Computed values

Q: What does r²SCAN give for PtS (P42/mmc)?
A: The shear modulus μ is 36 GPa and the Young's modulus (Y) is 99 GPa.

Q: What does r²SCAN give for ZnHf4N3 (P63/mmc)?
A: The shear modulus μ is 116 GPa and the Young's modulus (Y) is 292 GPa.

Q: What does r²SCAN give for orthorhombic PdSe2 (Pbca)?
A: The shear modulus μ is 19 GPa and the Young's modulus (Y) is 49 GPa.

Task: estimate the GGA-PBEsol result for Sc35FeSb18P18 (P3m1).
Answer: shear modulus μ 39 GPa and Young's modulus (Y) 101 GPa

Task: estimate the r²SCAN result for La3Co2Ga3 (Cmcm).
Answer: shear modulus μ 27 GPa and Young's modulus (Y) 69 GPa

Task: estimate the r²SCAN+rVV10 result for HoCoGa₃Ge (I4mm).
Answer: shear modulus μ 59 GPa and Young's modulus (Y) 149 GPa

Task: estimate the r²SCAN result for La₁₈Mn₈AgSb₃₆ (C2).
Answer: shear modulus μ 29 GPa and Young's modulus (Y) 75 GPa

Q: What does r²SCAN give for Ti₈Mo₂Ir (C2/m)?
A: The shear modulus μ is 60 GPa and the Young's modulus (Y) is 158 GPa.

Task: estimate the r²SCAN result for La₂SnO₅ (Pnma).
Answer: shear modulus μ 59 GPa and Young's modulus (Y) 156 GPa

Q: What does r²SCAN+U+rVV10 give for B-phase VO₂?
A: The shear modulus μ is 64 GPa and the Young's modulus (Y) is 172 GPa.

Task: estimate the r²SCAN result for Tb₄GeSi₃ (Pmm2).
Answer: shear modulus μ 67 GPa and Young's modulus (Y) 162 GPa

Q: What does r²SCAN give for Y₂Ir₂Ga (Immm)?
A: The shear modulus μ is 43 GPa and the Young's modulus (Y) is 116 GPa.

Task: estimate the r²SCAN+U result for ScWO4 (P-1).
Answer: shear modulus μ 75 GPa and Young's modulus (Y) 199 GPa

Task: estimate the r²SCAN result for TlSmF₄ (Pnma).
Answer: shear modulus μ 24 GPa and Young's modulus (Y) 64 GPa

Q: What does GGA-PBEsol give for Ta₃V₇Si₆ (Cm)?
A: The shear modulus μ is 118 GPa and the Young's modulus (Y) is 298 GPa.

Q: What does r²SCAN+U give for Ba₃Ti₃O₈ (P1̄)?
A: The shear modulus μ is 83 GPa and the Young's modulus (Y) is 206 GPa.

Task: estimate the r²SCAN result for YCu₂Ga₂ (P4/nmm).
Answer: shear modulus μ 41 GPa and Young's modulus (Y) 109 GPa

Task: estimate the r²SCAN result for TmCuS₂ (Pnma).
Answer: shear modulus μ 36 GPa and Young's modulus (Y) 95 GPa

When MgAl2O4 (Fd-3m) is measured, the shear modulus is 106 GPa (294 K, impulse excitation of vibration). When MgAl2O4 (spinel, Fd-3m) is measured, the Young's modulus is 275 GPa (polycrystal, 293 K).
Q: What does r²SCAN give for calcium ferrite-type MgAl₂O₄ (Pnma)?
A: The shear modulus μ is 133 GPa and the Young's modulus (Y) is 331 GPa.

Task: estimate the r²SCAN result for Nb₂MnFe₃ (P6₃/mmc).
Answer: shear modulus μ 91 GPa and Young's modulus (Y) 230 GPa

Q: What does r²SCAN give for Fe2CoSn3 (Cmmm)?
A: The shear modulus μ is 50 GPa and the Young's modulus (Y) is 127 GPa.

Q: What does r²SCAN+U give for Mn₁₆SnSi₁₅O₄₈ (P1)?
A: The shear modulus μ is 48 GPa and the Young's modulus (Y) is 123 GPa.

Q: What does r²SCAN give for Sr8Pd23NbO32 (Imm2)?
A: The shear modulus μ is 65 GPa and the Young's modulus (Y) is 173 GPa.

Task: estimate the r²SCAN+rVV10 result for K2SnTe3 (Cmce).
Answer: shear modulus μ 11 GPa and Young's modulus (Y) 27 GPa